Simulation summary

1. OsSiS [Pmn2_1], temperature: 300: Boltzmann equation in the hybrid HSE06 directionally averaged HSE06 κL at 300 K 38.1 W/m·K, smallest eigenvalue of κ_lat (HSE06, phonon BTE, T = 300 K) 34.28 W/m·K, ratio of maximum to minimum directional lattice thermal conductivity at 300 K from the Boltzmann transport equation with HSE06 1.30, phonon ⟨Γ/ω⟩ at 300 K (HSE06, BTE) 0.43 %, coherence fraction κC/κL at 300 K (HSE06, BTE) 0.19 %
2. Ca4CrV3O12 [P-1]: HSE06, on the structure from r2SCAN+U high-frequency dielectric constant 6.03
3. ScHf7Os8 [P4/mmm]: DFT (r2SCAN) calculated Eg 0.00 eV
4. Rb2Cu2TiS4 [P42/mcm]: hybrid DFT (HSE06) formation energy -1.20 eV atom⁻¹
5. Y3NTe3 [P2_1/c]: r2SCAN+rVV10 ρ 5.60 g/cm³, formation energy ΔEcp relative to the most competing phases -3 meV/atom, cohesive energy per atom 5.41 eV atom⁻¹
6. MgMnF6 [R-3], temperature: 300: Boltzmann equation in r2SCAN+U (remark: without scattering by spins) r2SCAN+U direction-averaged lattice thermal conductivity κL at 300 K 8.50 W/m·K, lowest directional κL at 300 K (r2SCAN+U, phonon BTE) 7.55 W/m·K, ratio of maximum to minimum directional lattice thermal conductivity at 300 K from the Boltzmann transport equation with r2SCAN+U 1.38
7. BaB2C16 [Cmmm]: DFT (r2SCAN) atomic volume 13.8 Å^3/atom
8. CsHgGaTe3 [C2/c]: DFT (r2SCAN) elastic shear modulus 9 GPa, Young's modulus (Y) 24 GPa
9. CuZnVO4(OH) [P2_12_12_1]: DFT (r2SCAN) calculated Eg 1.37 eV
10. Li8Ta3W2Sb5O30 [P1]: DFT (r2SCAN) calculated Eg 3.12 eV
11. Pd5Zn2In2 [P4/mmm], (301) surface: DFT (r2SCAN) work function 4.65 eV
12. CdSi7As2 [I-4m2]: hybrid DFT (HSE06) calculated Eg 0.40 eV
13. MoB3 [R-3m]: DFT (r2SCAN) net spin moment 0.00 μB per atom
14. CaLaCo2H6 [Fm-3m]: DFT (r2SCAN) maximum local magnetic moment 1.19 μ_B, μ_0M_s 0.00 T, magnitude of the spin polarization at the Fermi level 0.00 %, energy by which FM order is favored over the best competing order -239 meV per magnetic atom
15. Fe2Se3S [Pc]: hybrid DFT (HSE06) calculated Eg 1.71 eV
16. Cu3CoAl2O6 [C2/m], temperature: 300: DFT (r2SCAN) LTC in the direction of easiest heat flow at 300 K from the phonon Boltzmann equation at the r2SCAN level 92.42 W/m·K, average LTC at 300 K excluding isotope scattering, from r2SCAN Boltzmann transport calculations 64.85 W/m·K, relative weight of four-phonon processes in the scattering of heat-conducting phonons at 300 K (r2SCAN Boltzmann transport) 8.8 %, MFP below which phonons contribute 50% of κ_lat at 300 K (r²SCAN, BTE) 155.8 nm, r2SCAN phonon thermal conductivity in the a direction at 300 K from Boltzmann transport theory 50.65 W/m·K, κ_lat,b (300 K, BTE, r2SCAN) 48.46 W/m·K
17. SnWS2 [P6_3/mmc]: r2SCAN+rVV10 calculated Eg 0.00 eV
18. Sr2C3(310) slab [I-43d]: DFT (r2SCAN) surface energy σ 0.65 J/m²
19. L10 MnIr [P4/mmm]: DFT (r2SCAN) min. plasma freq. over all directions 4.18 eV, largest plasma energy ħω_p along any direction 5.54 eV, a-axis plasma frequency 5.54 eV, unscreened plasma frequency along b 5.54 eV, ħω_p,c 4.18 eV, √⟨v_F²⟩ 5.42 10⁵ m/s
20. In(OH)3 [R-3]: hybrid DFT (HSE06) calculated Eg 4.64 eV [measured: In(OH)3 (Im-3): band gap = 5.17 eV]
21. LiZnInAsP [Pmm2]: DFT (r2SCAN) elastic shear modulus 40 GPa, Young's modulus (Y) 99 GPa
22. Dy2LuPbB(101) slab [P4/mmm]: DFT (r2SCAN) surface energy σ 1.38 J/m²
23. AgInMo2O8 [P2/c]: hybrid DFT (HSE06) formation energy -1.64 eV atom⁻¹
24. CeNI [P4/nmm]: r2SCAN+rVV10 ρ 6.36 g/cm³, formation energy ΔEcp relative to the most competing phases -144 meV/atom, cohesive energy per atom 5.33 eV atom⁻¹
25. KMoSbO5(120) slab [P2_1/c]: r2SCAN+rVV10 ionisation energy 6.12 eV
26. beta-cristobalite-type GeO2 [I-42d], temperature: 300: hybrid DFT (HSE06) κL along c at 300 K (HSE06, phonon BTE) 8.01 W/m·K, increase in lattice thermal conductivity on isotopic purification at 300 K (HSE06) 1.2 % [measured: GeO2 (P42/mnm): thermal conductivity = 52.9 W/(m K) (film, 1100 nm, along c, 300 K, time-domain thermoreflectance)]
27. ZrTe [P4/nmm]: r2SCAN+D4 atomic volume 25.7 Å^3/atom [measured: ZrTe (P-6m2): volume = 23.68 Å³/atom (diffraction)]
28. CmMnCo2Sn2 [P-3m1]: DFT (r2SCAN) ρ 9.60 g/cm³, formation energy ΔEcp relative to the most competing phases 82 meV/atom, cohesive energy per atom 4.09 eV atom⁻¹, D(EF) 0.59 per eV per atom
29. RaPbDyTaO6 [P2_1/c]: hybrid DFT (HSE06) (remark: 4f levels left out) calculated Eg 4.87 eV
30. ZnIn6As4Se4 [F-43m]: r2SCAN+rVV10 ρ 5.43 g/cm³, formation energy ΔEcp relative to the most competing phases 12 meV/atom, cohesive energy per atom 3.23 eV atom⁻¹
31. Nb4C3Cl2 [P-3m1]: r2SCAN+rVV10 ρ 6.28 g/cm³, formation energy ΔEcp relative to the most competing phases 33 meV/atom, cohesive energy per atom 6.81 eV atom⁻¹, D(EF) 0.28 per eV per atom
32. NaCaBiTi3O3F12 [Cc]: r2SCANh calculated direct gap Eg^dir 5.03 eV, calculated Eg^SOC 4.83 eV, ρ 3.82 g/cm³, formation energy ΔEcp relative to the most competing phases 39 meV/atom